bismuthinite (Bi2S3) [Pnma] by vdW-DF3-opt2, Reuss's bound, as under hydrostatic pressure => bulk modulus B0 37 GPa; vs expt.: bulk modulus 38.9 GPa (powder, pressure-volume equation of state)
zincblende AlN by PBE+D3 => lattice parameter a 4.372 Å; vs expt.: a = 4.38 Å (zincblende, 298 K)
LiF (lithium fluoride) [Fm-3m] by RPBE (remark: without LO-TO splitting) => highest Γ-point phonon frequency 228 1/cm; vs expt.: highest zone-centre phonon 305.2 cm⁻¹
cubic BaTiO3 [Pm-3m] by r2SCAN0 => bulk modulus B0 197 GPa; vs expt.: bulk modulus 200 GPa (cubic perovskite)
CdCl2-type CoCl2 [R-3m] by rev-vdW-DF2 => spin moment at the Co site 2.48 μ_B; vs expt.: ordered moment 3.1 μB (rhombohedral, for Co, neutron diffraction)
Ba2YCu4O8 [Cmmm] by revPBE => formation energy -1.53 eV per atom
MnAl2O4 spinel [Fd-3m] by AM05 => single-crystal elastic constant C33 265 GPa, single-crystal elastic constant C44 91.6 GPa, single-crystal elastic constant C66 91.6 GPa; vs expt.: C44 124.9 GPa (single crystal, Brillouin scattering)
CsGeI3 [R3m], on the r2SCAN+rVV10 structure by an optimally tuned hybrid with spin-orbit coupling => calculated Eg 1.27 eV; vs expt.: band gap 1.6 eV
Cd4P2I3 [Pbca] by BLYP => formation energy -0.37 eV per atom
tetragonal scheelite BiVO4 by RPBE => calculated Eg 2.27 eV
NbRh3 [Pm-3m] by AM05 => lattice parameter a 3.839 Å; vs expt.: a = 3.865 Å (L1_2)
AlB2-type TiB2 [P6/mmm] by BLYP => G_iso 231 GPa, tensile modulus (isotropic) 522 GPa, isotropic Poisson's ratio 0.130, single-crystal elastic constant C11 604 GPa, single-crystal elastic constant C12 68.8 GPa, single-crystal elastic constant C13 94.3 GPa; vs expt.: shear modulus 263 GPa (isotropic average), Young's modulus 540 GPa (ceramic, hot pressed), Poisson's ratio 0.11 (polycrystal), C11 671 GPa (hexagonal), C12 49 GPa (by resonant ultrasound spectroscopy, on a single crystal), C13 95.25 GPa (single crystal, 300 K)
CuF [F-43m] by GGA-PBEsol => lattice parameter a 4.760 Å
HfGeO4 [I41/a] by SCAN => calculated direct gap Eg^dir 4.95 eV
orthorhombic perovskite SrPbO3 by GGA-PBEsol => calculated Eg 0.90 eV; vs expt.: band gap 1.76 eV (optical)
CaCuP2O7 [P21/c] by revPBE+D3 => spin moment at the Cu site 0.65 μ_B
ZnTe [F-43m] by HSEsol => electronic dielectric constant 7.47; vs expt.: electronic permittivity 7.3 (optical dielectric constant)
Li2Mo2O5(SeO3)2 [Pmn21] by r2SCANh => lattice parameter a 8.262 Å, b-axis lattice constant 16.646 Å, cell length c 19.217 Å
Heusler Pd2ZrAl [Fm-3m] by vdW-DF2 => formation energy -0.76 eV per atom
WB4 (tungsten boride) [P63/mmc] by SCAN => G_iso 218 GPa, tensile modulus (isotropic) 530 GPa, isotropic Poisson's ratio 0.215, single-crystal elastic constant C11 579 GPa, single-crystal elastic constant C12 127 GPa, single-crystal elastic constant C13 109 GPa
CdI2-type VCl2 by LDA (remark: in its own antiferromagnetic order) => magnetic moment per atom 0.00 Bohr magnetons per atom
orthorhombic SiSe2, r2SCAN+rVV10 optimized structure by TASK => calculated Eg 2.92 eV; vs expt.: SiSe2 (phase not stated): band gap 2.4 eV
dimorphite (As4S3) [Pnma] by vdW-DF3-opt2 => G_iso 6.14 GPa, tensile modulus (isotropic) 15.7 GPa, isotropic Poisson's ratio 0.279, single-crystal elastic constant C11 20.0 GPa, single-crystal elastic constant C12 8.5 GPa, single-crystal elastic constant C13 8.3 GPa
CeB6 (cerium boride) [Pm-3m] by RPBE => longitudinal elastic wave velocity 8.11 km/s, transverse sound velocity 4.90 km/s, Debye temperature (ΘD) 716 K; vs expt.: Debye temperature 747 K